Simulation summary

According to GGA-PBE, TiNbCN [R3m, no. 160] has a unit cell dimension a of 3.085 Å, a unit-cell parameter c of 15.25 Å, a theoretical density of 6.611 g/cc and a nearest-neighbor distance averaged over all atoms of 2.165 Å.
At the GGA-PBEsol level, ordered PbS$_{0.5}$Te$_{0.5}$ [P4/mmm, no. 123] shows a volume of 29.8 A^3/atom.
At the GGA-PBEsol level, L10 FePd (in the ferromagnetic phase) shows a volume of 13.2 A^3/atom.
At the GGA-PBE level, ordered AgI$_{0.5}$Br$_{0.5}$ [Imma, no. 74] shows a formation energy from the elements of -0.33 eV/atom.
At the GGA-PBE level, ordered Mg$_{0.5}$Zn$_{0.5}$S$_{0.5}$Se$_{0.5}$ [P3m1, no. 156] (+1% biaxial strain parallel to (0001)) shows a minimum optical phonon frequency ω$_{min}$ at the Γ point (imaginary modes negative) of 59.22 cm^-1 and an average high-frequency dielectric constant of 5.370.
According to GFN1-xTB (tight binding), rock-salt VC [Fm$\bar{3}$m, no. 225] (+1.6% biaxial strain parallel to (001)) has a volume of 9.0 A^3/atom. In the lab, unstrained VC (Fm-3m) shows a volume of 9.14 Å³/atom (diffraction).
At the LDA level, MgZr2TiBi2 [Immm] shows an average DOS within approximately ±0.2 eV of the Fermi level of 0.679 states/eV per atom.
At the GFN1-xTB (tight binding) level, Ti$_5$CN$_4$ [Immm, no. 71] (-1.6% [001] uniaxial strain) shows a volume of 9.3 A^3/atom.
According to r²SCAN, RuSi$_2$ [Fm$\bar{3}$m, no. 225] has a minimum optical phonon frequency ω$_{min}$ at the Γ point (imaginary modes negative) of 259.7 cm^-1.
At the SevenNet-0 (machine-learned potential) level, ordered Cs$_{0.5}$Na$_{0.5}$Os$_2$O$_6$ [I$\bar{4}$m2, no. 119] (remark: doubtful) shows a minimum optical phonon frequency ω$_{min}$ at the Γ point (imaginary modes negative) of -78.98 cm^-1.
At the r2SCAN+D3(BJ) level, gamma-GaSe [R3m, no. 160] (+1.2% biaxial strain parallel to (0001)) shows a CBM effective mass of 0.13 m_0. In the lab, unstrained GaSe (hexagonal, P63/mmc) shows an electron mass of 1.6 m_e (along c).
According to GGA-PBE, RbBi$_2$ [Fd$\bar{3}$m, no. 227] has a unit cell dimension a of 9.714 Å, a theoretical density of 7.295 g/cc, a nearest-neighbor distance averaged over all atoms of 3.632 Å, a minimum first-shell distance around Rb of 4.027 Å and a maximum first-shell bond length around rubidium of 4.206 Å. When it is measured, a = 9.609 Å (C15).